Calculations on C₈H₂Cl₄O₄ (C2/m) with rVV10 yield a mass density of 2.002 g/cm3, a mean nearest-neighbour distance of 1.352 angstrom, a unit-cell parameter a of 8.203 angstrom, a unit-cell parameter b of 11.22 angstrom, a lattice parameter c of 5.489 angstrom and a β (conventional cell) of 94.07 °. With DFT (r2SCAN), we obtain for SrBaBi intermetallic (I4/mmm) a mass density of 5.792 g/cm3, a mean nearest-neighbour distance of 3.467 angstrom, a unit-cell parameter a of 5.154 angstrom, a lattice parameter c of 18.73 angstrom and an average distance from the Bi site to its 9 nearest neighbors of 3.660 angstrom. With DFT (r2SCAN), we obtain for the magnesium lead tin telluride MgPb₃SnTe₅ (R3m) (R3m configuration, 21% heteroatomic pairs) a mass density of 7.128 g/cm3, a mean nearest-neighbour distance of 3.167 angstrom, a unit-cell parameter a of 4.514 angstrom and a lattice parameter c of 111.1 angstrom. Calculations on PtPd15 (P-6m2) with DFT (r2SCAN) yield a mass density of 12.39 g/cm3, a mean nearest-neighbour distance of 2.739 angstrom, a unit-cell parameter a of 5.486 angstrom, a lattice parameter c of 9.211 angstrom and an average distance from the Pd site to its 12 nearest neighbors of 2.769 angstrom. Calculations on BaLaFeNbO6 (Cm) with DFT (r2SCAN) yield a mass density of 6.570 g/cm3, a mean nearest-neighbour distance of 2.111 angstrom, a unit-cell parameter a of 9.847 angstrom, a unit-cell parameter b of 5.717 angstrom, a lattice parameter c of 5.750 angstrom and a β (conventional cell) of 125.5 °. With DFT (PBEsol), we obtain for AlB2-type YB₂ (P6/mmm) a mass density of 5.173 g/cm3, a mean nearest-neighbour distance of 2.156 angstrom, a unit-cell parameter a of 3.273 angstrom, a lattice parameter c of 3.823 angstrom and an average distance from the Y site to its 12 nearest neighbors of 2.688 angstrom. Experimentally, it has a density of 5.05 g/cm³ (AlB2 type, calculated from the unit cell) and a = 3.298, c = 3.843 Å (hexagonal). With DFT (PBEsol), we obtain for Sn₅SeTe₄ (R3̄m) a mass density of 6.534 g/cm3, a mean nearest-neighbour distance of 3.095 angstrom, a unit-cell parameter a of 4.402 angstrom, a lattice parameter c of 53.73 angstrom and an average distance from the Se site to its 6 nearest neighbors of 2.999 angstrom. With DFT (r2SCAN), we obtain for Al₄NP₂As (Pmm2) a mass density of 3.000 g/cm3, a mean nearest-neighbour distance of 2.153 angstrom, a unit-cell parameter a of 3.697 angstrom, a unit-cell parameter b of 7.522 angstrom, a lattice parameter c of 5.152 angstrom and an average distance from the Al site to its first coordination shell of 2.217 angstrom. With DFT (r2SCAN), we obtain for V5TaSiC3 (P3m1) a mass density of 6.968 g/cm3, a mean nearest-neighbour distance of 2.145 angstrom, a unit-cell parameter a of 2.923 angstrom, a lattice parameter c of 16.10 angstrom and an average distance from the V site to its first coordination shell of 2.343 angstrom. With hybrid DFT (HSE06), we obtain for CaGe2S3 (P-3m1) a mass density of 3.689 g/cm3, a mean nearest-neighbour distance of 2.750 angstrom, a unit-cell parameter a of 3.906 angstrom, a lattice parameter c of 9.588 angstrom and an average distance from the Ge site to its 6 nearest neighbors of 2.739 angstrom. With DFT (r2SCAN), we obtain for Ti₄Ru₃Cu intermetallic (C2/m) a mass density of 8.028 g/cm3, a mean nearest-neighbour distance of 2.643 angstrom, a unit-cell parameter a of 8.688 angstrom, a unit-cell parameter b of 6.125 angstrom, a lattice parameter c of 9.700 angstrom and a β (conventional cell) of 116.5 °. With DFT (r2SCAN), we obtain for Sc₄PAsBi₂ (Imma) (C2/m configuration, 62% heteroatomic pairs) a mass density of 6.264 g/cm3, a mean nearest-neighbour distance of 2.787 angstrom, a unit-cell parameter a of 8.018 angstrom, a unit-cell parameter b of 11.43 angstrom and a lattice parameter c of 8.145 angstrom. Calculations on ScAuAl intermetallic (P6̄2c) (ε_biax = -1.6% in the (101̄0) plane) with DFT (PBEsol) yield a mass density of 8.363 g/cm3, a mean nearest-neighbour distance of 2.677 angstrom and a (101̄0) out-of-plane strain of 1.492 %. With DFT (r2SCAN), we obtain for VRu intermetallic (Imma) a mass density of 9.450 g/cm3, a mean nearest-neighbour distance of 2.541 angstrom, a unit-cell parameter a of 2.961 angstrom, a unit-cell parameter b of 4.204 angstrom, a lattice parameter c of 8.583 angstrom and a shortest Ru nearest-neighbor distance of 2.571 angstrom. With DFT (PBEsol), we obtain for Pd₂Zn intermetallic (Pnma) a mass density of 10.94 g/cm3, a mean nearest-neighbour distance of 2.564 angstrom, a unit-cell parameter a of 5.306 angstrom, a unit-cell parameter b of 4.121 angstrom, a lattice parameter c of 7.723 angstrom and an average distance from the Zn site to its 12 nearest neighbors of 2.744 angstrom. Experimentally, Pd2Zn (Pnma) has a = 5.35, b = 4.14, c = 7.65 Å (on the paper's own axes). Calculations on Sc5IrGa2 (I4/mmm) with DFT (r2SCAN) yield a mass density of 6.056 g/cm3, a mean nearest-neighbour distance of 2.867 angstrom, a unit-cell parameter a of 4.728 angstrom, a lattice parameter c of 13.65 angstrom and an average distance from the Sc site to its 14 nearest neighbors of 3.107 angstrom. Calculations on the molybdenum cobalt germanide MoCoGe (Pnma) with DFT (r2SCAN) yield a mass density of 9.540 g/cm3, a mean nearest-neighbour distance of 2.392 angstrom, a unit-cell parameter a of 6.126 angstrom, a unit-cell parameter b of 3.690 angstrom, a lattice parameter c of 7.007 angstrom and an average distance from the Mo site to its 11 nearest neighbors of 2.739 angstrom. Calculations on the hafnium zirconium titanium arsenide HfZrTi₂As₂ (Cmmm) with DFT (r2SCAN) yield a mass density of 8.165 g/cm3, a mean nearest-neighbour distance of 2.702 angstrom, a unit-cell parameter a of 5.328 angstrom, a unit-cell parameter b of 14.77 angstrom and a lattice parameter c of 5.328 angstrom. Calculations on InAl₃Ga₄As₆P₂ (Cm) with hybrid DFT (HSE06) yield a mass density of 4.490 g/cm3, a mean nearest-neighbour distance of 2.426 angstrom, a unit-cell parameter a of 13.89 angstrom, a unit-cell parameter b of 8.013 angstrom, a lattice parameter c of 8.020 angstrom and a β (conventional cell) of 125.2 °. With hybrid DFT (HSE06), we obtain for HgBeGe₂P₄ (Fmm2) a mass density of 5.073 g/cm3 and a mean nearest-neighbour distance of 2.249 angstrom. Calculations on MnAg₂Sn intermetallic (Fm3̄m) with DFT (r2SCAN) yield a mass density of 8.747 g/cm3, a mean nearest-neighbour distance of 2.885 angstrom, a unit-cell parameter a of 6.662 angstrom and an average distance from the Ag site to its 8 nearest neighbors of 2.885 angstrom. Calculations on Ga₂CaGeO₆ (R3̄) with DFT (r2SCAN) yield a mass density of 4.789 g/cm3, a mean nearest-neighbour distance of 1.966 angstrom, a unit-cell parameter a of 5.031 angstrom, a lattice parameter c of 16.52 angstrom and an average distance from the Ga site to its 3 nearest neighbors of 1.929 angstrom. Calculations on Sn₃SeTe₂ (P3̄m1) with r²SCAN+rVV10 yield a mass density of 6.355 g/cm3, a mean nearest-neighbour distance of 3.088 angstrom, a unit-cell parameter a of 4.402 angstrom, a lattice parameter c of 10.75 angstrom and an average distance from the Sn site to its first coordination shell of 3.102 angstrom. With DFT (r2SCAN), we obtain for In₂PdCoZr₂Mg₂ (P4̄m2) a mass density of 6.998 g/cm3, a mean nearest-neighbour distance of 2.868 angstrom, a unit-cell parameter a of 4.700 angstrom, a lattice parameter c of 6.725 angstrom and an average distance from the Co site to its 8 nearest neighbors of 2.865 angstrom.